First-principles data

Formula; Symmetry; Case; Functional; Remark; Theoretical lowest direct bandgap [eV]; experiment
orthorhombic LaInO3; Pnma; on the r2SCAN structure; evGW0; -; 4.92; -
wurtz-stannite CdLi₂GeS₄; -; geometry: r2SCAN; r²SCAN0; -; 4.41; optical gap = 3.1 eV (diffuse-reflectance spectroscopy)
Ba₃GeS₅; No. 62; -; DFT-HSE06; -; 3.35; band gap = 3.0 eV (orthorhombic, single crystal)
FeSi₂; No. 64; -; BEEF-vdW; -; 0.77; smallest direct gap = 0.83 eV
sanbornite (BaSi₂O₅); -; -; r²SCAN0; -; 7.89; -
ThOS; No. 129; -; r²SCAN0; -; 3.01; optical gap = 2.22 eV (at an unstated temperature, by optical absorption, on a single crystal)
filled skutterudite Ru₄CeP₁₂; -; -; HSEsol; -; 0.42; band gap = 0.09 eV (filled skutterudite, resistivity)
CsYZnSe3; Cmcm; on the r2SCAN+rVV10 structure; evGW0; -; 4.01; band gap = 2.29 eV ((001) face, optical)
ZrLi₂F₆; No. 162; -; r²SCAN0; -; 10.54; -
ferruccite (NaBF₄); -; -; DFT-HSE06; -; 10.46; -
CdTm₂S₄; No. 227; -; vdW-DF3-opt2; 4f levels left out; 1.07; optical gap = 2.4 eV (spinel, approximate, optical absorption)
Cu₃BiS₃; No. 19; geometry: r2SCAN; DD-r²SCANH with spin-orbit coupling; -; 1.28; Cu3BiS3 (P212121): smallest direct gap = 1.18 eV (film, 80 K, optical absorption onset)